Calculated properties

ordered Al$_{0.25}$Ga$_{0.75}$P$_{0.5}$Sb$_{0.5}$ (Pm) was studied in HSE06, where its cell volume per atom equals 24 Å³ per atom.
TaMo (Cmme) was studied in MS-PBEl, where its cell volume per atom equals 17 Å³ per atom.
Within LDA, Sn$_2$Pb$_3$Se$_2$Te$_3$ (R3m) (-0.8% uniaxial strain along [1-100]) is found to have a cell volume per atom of 29 Å³ per atom.
antifluorite Mg$_2$Si (-1.5% biaxial strain in the (110) plane) was studied in PET-OMAD-S (machine-learned potential), where its cell volume per atom equals 21 Å³ per atom. In the lab, unstrained Mg2Si (Fm-3m) shows a volume of 21.34 Å³/atom (diffraction).
PdNiGa (P4/nmm) was studied in r2SCAN, where its cell volume per atom equals 13 Å³ per atom.
Al$_2$SnS (aluminum tin sulfide) (I$\bar{4}$2d) was studied in PBEsol, where its cell volume per atom equals 25 Å³ per atom.
Ag$_2$Al intermetallic (I4/mmm) was studied in PBEsol, where its cell volume per atom equals 16 Å³ per atom.
Within PBEsol, Cu$_2$GeS$_2$Te (Imm2) (-1% uniaxial strain along [010]) is found to have a cell volume per atom of 20 Å³ per atom.
TeSe3O8 (Pm) was studied in SCAN+rVV10, where its cell volume per atom equals 14 Å³ per atom.
TaNb$_2$C$_3$ (tantalum niobium carbide) (P$\bar{6}$2c) was studied in TM, where its cell volume per atom equals 12 Å³ per atom.
LaAgOS (Cmme) was studied in LDA, where its cell volume per atom equals 18 Å³ per atom. In the lab, LaAgOS (P4/nmm) shows a volume of 18.53 Å³/atom (diffraction).
Within PET-MAD-S 1.6 (machine-learned potential), ordered CsLi$_2$As$_{0.5}$Sb$_{0.5}$ (Pmm2) is found to have a cell volume per atom of 30 Å³ per atom.
CsCdSbCl6 (P312) was studied in r2SCAN+D3(BJ)-ATM, where its cell volume per atom equals 35 Å³ per atom.
AgCd$_2$GaSe$_2$S$_2$ (Fmm2) was studied in r2SCAN, where its cell volume per atom equals 25 Å³ per atom.
Within r2SCAN, cubic diamond (C) (+2.4% uniaxial strain along [111]) is found to have a cell volume per atom of 6 Å³ per atom. As measured, unstrained C (Fd-3m) has a volume of 5.67 Å³/atom (293 K, diffraction).
VMo intermetallic (Pm$\bar{3}$m) was studied in mBEEF, where its cell volume per atom equals 14 Å³ per atom.
Within rev-vdW-DF2, alpha-cristobalite GeO2 (P41212) (-0.5% biaxial strain in the (100) plane) is found to have a cell volume per atom of 15 Å³ per atom. Experimentally, unstrained GeO2 (P42/mnm) has a volume of 9.26 Å³/atom (diffraction).
Within MS2, CuTl$_3$P$_2$Te$_2$ (P$\bar{4}$m2) is found to have a cell volume per atom of 29 Å³ per atom.
Within Stillinger-Weber (force field), Cd$_6$Se$_4$TeS (Cm) is found to have a cell volume per atom of 28 Å³ per atom.
HfMnGa intermetallic (I4mm) was studied in LDA, where its cell volume per atom equals 15 Å³ per atom.
Within PBEsol, Li$_2$HgSiSe$_4$ (I$\bar{4}$2m) is found to have a cell volume per atom of 24 Å³ per atom.
Within PET-OMat-S (machine-learned potential), ordered SiS$_{0.5}$Se$_{1.5}$ (C2) is found to have a cell volume per atom of 27 Å³ per atom.
HgScOSe (C2/m) was studied in LDA, where its cell volume per atom equals 18 Å³ per atom.
Within rev-vdW-DF2, CoNiW2P4 (P-3m1) is found to have a cell volume per atom of 13 Å³ per atom.